Al4GaAs4Sb(100) surface (I-4m2), film 4.1 angstroms in thickness | HSE06 | theoretical minimum direct band gap: 2.056 eV
CuYSe2 (P3m1) | N12-SX | theoretical minimum direct band gap: 2.445 eV
GaIn4As3Sb2(11-20) surface (R3m), film 8.7 angstroms in thickness | HSE06 | theoretical minimum direct band gap: 1.313 eV
Hg2SnCs2Te4 (C2/m) | HSE06 | theoretical minimum direct band gap: 1.310 eV
BiSb3Te6, thin (010)-oriented layer, ~8 Å thick, indexed on the ordered crystal's axes, outermost Te replaced by Se | HSE06 (remark: doubtful) | theoretical minimum direct band gap: 1.145 eV
Zn3Mg2Se5(100) surface (I-4m2), film 4.1 angstroms in thickness | HISS | theoretical minimum direct band gap: 3.971 eV
PtBaTeO6(11-20) surface (P312), film 7.9 angstroms in thickness | HSE06 (remark: doubtful: the cells may differ in a second way, such as a distortion that only some of them made, so their differences needn't come from the stated change) | theoretical minimum direct band gap: 2.147 eV
Al2BP3, thin (100)-oriented layer, ~7 Å thick, indexed on the ordered crystal's axes, outermost P replaced by Sb | HSE06 | theoretical minimum direct band gap: 0.839 eV
Hf2S3Te (C2/m), two-dimensional (2D) nanosheet, 2L | r2SCAN-L | theoretical minimum direct band gap: 0.369 eV
SrNaAs(110) surface (F-43m), film 10.1 angstroms in thickness | optB88-vdW | theoretical minimum direct band gap: 1.003 eV
Ga2TeSe (C2/m), two-dimensional (2D) nanosheet, 3L | r2SCAN+D3(BJ) | theoretical minimum direct band gap: 1.195 eV [lab value: GaTe0.5Se0.5 (alloy, monoclinic, C2/m): band gap 1.8 eV (nanostructure, photoluminescence)]
Sn2TiS2Se4 (C2/m) | HSE06+D3 | theoretical minimum direct band gap: 1.099 eV
TiAl2SrO6(100) surface (C2/c), film 7.8 angstroms in thickness | HSE06 | theoretical minimum direct band gap: 6.147 eV
Lu2Te3 (R-3), (11-20) surface, 14.6 Å film | PBEsol | theoretical minimum direct band gap: 0.822 eV
Mo2WS6 (Cm), two-dimensional (2D) nanosheet, 1L nanosheet | GW (G0W0@r2SCAN) | theoretical minimum direct band gap: 2.593 eV
TiBaO3(001) surface (P21/m), film 18.9 angstroms in thickness | HSE06 | theoretical minimum direct band gap: 5.355 eV [lab value: bulk TiBaO3 (tetragonal, P4mm): smallest direct gap 3.05 eV (single crystal, 298 K, from k^2 extrapolation, optical absorption edge)]
MgBa2F6(100) surface (I4/mmm), film 4.0 angstroms in thickness | WC | theoretical minimum direct band gap: 7.199 eV
GeSi3(100) surface (Pmmn), 9.7-Å-thick slab passivated with hydrogen | HSE06 | theoretical minimum direct band gap: 1.664 eV
PdRb2O2(010) surface (Cmc21), film 5.6 angstroms in thickness | r2SCAN+D3(BJ) | theoretical minimum direct band gap: 0.987 eV
PbTe(11-20) surface (P63/mmc), film 9.0 angstroms in thickness | HSE06 | theoretical minimum direct band gap: 1.552 eV [lab value: bulk PbTe (rocksalt, Fm-3m): smallest direct gap 0.32 eV (300 K, direct)]
BiSbSeTe2 (R-3m), sheet, 1 layer | rev-vdW-DF2 | theoretical minimum direct band gap: 1.057 eV
GaInPSb(100) surface (Pmm2), film 14.7 angstroms in thickness | PBEsol | theoretical minimum direct band gap: 0.258 eV
CaAg2TeSe4 (Imma), (110) surface, 11.3 Å film | HSE06 | theoretical minimum direct band gap: 0.400 eV
ZrHfSSe3 (Cm) | HSE06@PBE | theoretical minimum direct band gap: 1.328 eV